Computed values

Within PBEsol, CsNaMoCl6 in P312 (+1.2% biaxial strain in the (0001) plane) is found to have a lowest q = 0 optical phonon frequency ν_opt (minus sign if imaginary) of 13.47 cm⁻¹. tetragonal TiSi3C4 in P-4m2 was studied in r2SCAN, where its enthalpy of formation equals -0.26 eV atom⁻¹. Within HSE06, orthorhombic TaLu2YO7 in Cmcm (remark: doubtful) is found to have an electron band mass of 1.10 m₀. Within WC, tetragonal AuVTi2 in P4/mmm is found to have a cell volume per atom of 15.6 Å³ per atom. In3GaP2Sb2 in Pmm2 was studied in LDA (remark: doubtful: it includes the strain energy of another functional's geometry), where its enthalpy of formation equals -0.12 eV atom⁻¹. Within PBEsol, tetragonal CoMo in P4/mmm (-2% biaxial strain parallel to (001)) is found to have a calculated band-gap energy of 0.00 eV. tetragonal YLa2Mg in P4mm was studied in HSE06 (remark: doubtful: it includes the strain energy of another functional's geometry), where its enthalpy of formation equals -0.05 eV atom⁻¹. Within DD-r2SCANH, monoclinic Al3GaN4 in C2/m is found to have a calculated band-gap energy of 5.50 eV. In experiments on Al0.75Ga0.25N (alloy, wurtzite, P63mc), the band gap is 5.25 eV (film, 300 K, deep-UV photoluminescence).